First-principles data

[LC-ωPBE] pyrite-type PbO2: calculated maximum gap around the Fermi energy = 4.381 eV, calculated electronic gap between occupied and empty levels = 4.381 eV [experiment: PbO2 (β, P42/mnm): optical gap = 1.7 eV]
[DFT-PBEsol] rhombohedral IrSF (R3m), Se_S, 1 in 16: calculated maximum gap around the Fermi energy = 1.134 eV, calculated electronic gap between occupied and empty levels = 1.134 eV
[SOGGA] tetragonal FeGa3 (P4_2/mnm): calculated maximum gap around the Fermi energy = 0.399 eV, calculated electronic gap between occupied and empty levels = 0.399 eV
[r2SCAN+D3(BJ)-ATM] monoclinic MgZn7S5Se3 (Cm), Te_S (site 3 of 5), 1 in 10: calculated maximum gap around the Fermi energy = 1.917 eV, calculated electronic gap between occupied and empty levels = 1.917 eV
[DFT-HSE06] LiMnPO4 (Cmcm) (remark: not the ground state): calculated maximum gap around the Fermi energy = 4.621 eV, calculated electronic gap between occupied and empty levels = 4.621 eV, largest local magnetic moment (spin contribution) = 4.434 μ_B [experiment: LiMnPO4 (Pnma): ordered moment = 4.29 μB (for Mn)]
[HSEsol] SiO2 (Ibam), Ir substituting for Si (site 1 of 2), 16.7% Ir: calculated maximum gap around the Fermi energy = 2.048 eV, calculated electronic gap between occupied and empty levels = 2.048 eV, total magnetic moment per cell = 1 μ_B, largest local magnetic moment (spin contribution) = 0.473 μ_B [experiment: undoped SiO2 (quartz, P3121): band gap = 9.0 eV (approximate)]
[GW (G0W0 from PBE)] LiNbO3-type ZnTiO3 (R3c): calculated maximum gap around the Fermi energy = 4.998 eV, calculated electronic gap between occupied and empty levels = 4.998 eV [experiment: ZnTiO3 (R-3): band gap = 3.1 eV]
[CAM-B3LYP] Cs3RbHg2Sn2 (Pm): calculated maximum gap around the Fermi energy = 3.118 eV, calculated electronic gap between occupied and empty levels = 3.118 eV
[DFT-PBEsol] tetragonal YNbO4 (I41/a), Bi substituting for Nb, 10% Bi: calculated maximum gap around the Fermi energy = 1.881 eV, calculated electronic gap between occupied and empty levels = 1.881 eV [experiment: undoped YNbO4 (C2/c): band gap = 4.1 eV (powder, absorption edge and luminescence excitation)]
[HSE06+D3] Si2SSe3 (Cm), Sb substituting for Se (site 3 of 3), 1 in 18: calculated maximum gap around the Fermi energy = 1.604 eV, calculated electronic gap between occupied and empty levels = 1.604 eV, total magnetic moment per cell = 1 μ_B, largest local magnetic moment (spin contribution) = 0.524 μ_B
[DFT-HSE06] rhombohedral Ba2SrUO6 (R-3): calculated maximum gap around the Fermi energy = 4.233 eV, calculated electronic gap between occupied and empty levels = 4.233 eV
[DFT-HSE06] tetragonal Rb2CrF5 (P4/mmm), S_F (2-fold site), 1 in 20: calculated maximum gap around the Fermi energy = 2.389 eV, calculated electronic gap between occupied and empty levels = 1.960 eV, total magnetic moment per cell = 1 μ_B, largest local magnetic moment (spin contribution) = 2.548 μ_B